C2H8FN4O4P in No. 9, -1.5% uniaxial strain along [001] by rVV10 (remark: doubtful: the cell isn't fully relaxed) -> V/N 9.3 Å³ per atom; vs observed: unstrained C2H8FN4O4P (Cc): volume 9.40 Å³/atom (120 K, diffraction)
Pb2AlTaO6 in No. 123 by MS2 -> hole effective mass (harmonic mean over directions) 0.453 m_0, median photon energy hν for optical transitions 6.053 eV
VMo2SiN2 in No. 99 by BEEF-vdW -> V/N 11.5 Å³ per atom
LuScTa2N4O2 in No. 42 by LC-ωPBE -> onset energy of strong light absorption (abs. coeff. 10/μm) 7.020 eV, reflectance R at λ = 589 nm 15.61 %, refractive index at a wavelength of 589 nm 2.307, k (589 nm) 0.000, refractive index at a wavelength of 193 nm 2.813, k (193 nm) 0.000
Be2Si2P3Sb in No. 5, on the lattice of Be2Si2P3As by GLLB-SC -> calculated lowest direct band-gap energy E_dir 1.210 eV
Hf2Zr2Se7Te in No. 6, +0.75% uniaxial strain along [100] by HSE06+D3 -> longest Hf bond length in the first coordination shell 2.875 angstrom, average lateral strain -0.129 %
Na3Nb2S11 in No. 15 by PET-OMAD-S (machine-learned potential) -> V/N 23.8 Å³ per atom
LuSc3Ru6Ni2 in No. 160 by SOGGA11 -> enthalpy of formation -0.43 eV/atom